YRh4P3 (P4/mmm, no. 123)
functional: PBEsol
C33: 344.8 GPa
C44: 72.57 GPa
νH: 0.307
polycrystalline longitudinal sound velocity: 6.212 km/s
transverse acoustic velocity vT in polycrystalline form: 3.278 km/s
Debye temperature from elastic constants: 446.3 K

Hf2ZrNbN4 (P3m1, no. 156)
functional: PBEsol
C33: 555.8 GPa
C44: 134.2 GPa
νH: 0.260
polycrystalline longitudinal sound velocity: 6.786 km/s
transverse acoustic velocity vT in polycrystalline form: 3.866 km/s
Debye temperature from elastic constants: 571.1 K

HfTa2Zr3N6 (P-6m2)
functional: PBEsol
C33: 556.4 GPa
C44: 132.5 GPa
νH: 0.266
polycrystalline longitudinal sound velocity: 6.812 km/s
transverse acoustic velocity vT in polycrystalline form: 3.846 km/s
Debye temperature from elastic constants: 569.0 K

NbPt2Se3Te3 (P3m1, no. 156)
functional: rVV10
C33: 39.10 GPa
C44: 19.63 GPa
νH: 0.266

CsPbBiBr6 (P312, no. 149)
functional: LDA
remark: doubtful: it relaxed to a cell whose proportions differ from the given one's by over 8%
C33: 14.51 GPa
C44: 4.68 GPa
νH: 0.407
polycrystalline longitudinal sound velocity: 1.948 km/s
transverse acoustic velocity vT in polycrystalline form: 0.772 km/s
Debye temperature from elastic constants: 76.88 K

Hf5W (P4/mmm, no. 123)
functional: PBEsol
C33: 139.3 GPa
C44: 63.34 GPa
direction-averaged Drude plasma frequency: 5.000 eV
basal-plane Drude plasma energy ħω_p: 5.671 eV
unscreened plasma frequency along c: 3.265 eV
direction-averaged ρλ: 7.692 10⁻¹⁶ Ω m²

In3NPSb (P3m1)
functional: PBEsol
C33: 118.4 GPa
C44: 17.86 GPa
direction-averaged Drude plasma frequency: 2.311 eV
basal-plane Drude plasma energy ħω_p: 2.678 eV
direction-averaged ρλ: 56.27 10⁻¹⁶ Ω m²
ρλ perpendicular to the c-axis: 43.99 10⁻¹⁶ Ω m²

B8 BaO
functional: PBEsol
C33: 172.2 GPa
C44: 25.25 GPa
νH: 0.326
polycrystalline longitudinal sound velocity: 4.266 km/s
transverse acoustic velocity vT in polycrystalline form: 2.166 km/s
Debye temperature from elastic constants: 266.9 K
lab value: BaO (Fm-3m): Poisson's ratio = 0.297 (isotropic average of measured elastic constants); BaO (rock salt, Fm-3m): longitudinal speed of sound = 4.489 km/s (280 K, adiabatic, Hill average of single-crystal constants, ultrasonic pulse), transverse speed of sound = 2.473 km/s (280 K, adiabatic, Hill average of single-crystal constants, ultrasonic pulse), Debye temperature = 291.6 K (298 K, from elastic constants, Hill average of single-crystal constants)

CdSbP (P3m1, no. 156)
functional: optB88-vdW
C33: 55.16 GPa
C44: 19.24 GPa
νH: 0.294
polycrystalline longitudinal sound velocity: 3.271 km/s
transverse acoustic velocity vT in polycrystalline form: 1.768 km/s
Debye temperature from elastic constants: 201.1 K

ordered PbSe0.8Te0.2 (R-3m, no. 166)
functional: PBEsol
C33: 73.73 GPa
C44: 47.34 GPa
νH: 0.261
polycrystalline longitudinal sound velocity: 3.298 km/s
transverse acoustic velocity vT in polycrystalline form: 1.877 km/s
Debye temperature from elastic constants: 201.4 K

CaAgCl3 (P-31m, no. 162)
functional: PBEsol
C33: 21.56 GPa
C44: 2.52 GPa
νH: 0.381
polycrystalline longitudinal sound velocity: 2.838 km/s
transverse acoustic velocity vT in polycrystalline form: 1.244 km/s
Debye temperature from elastic constants: 141.8 K

YZr2N3 (P-3m1, no. 164)
functional: r2SCAN
C33: 425.0 GPa
C44: 169.7 GPa
νH: 0.223
polycrystalline longitudinal sound velocity: 8.034 km/s
transverse acoustic velocity vT in polycrystalline form: 4.798 km/s
Debye temperature from elastic constants: 676.4 K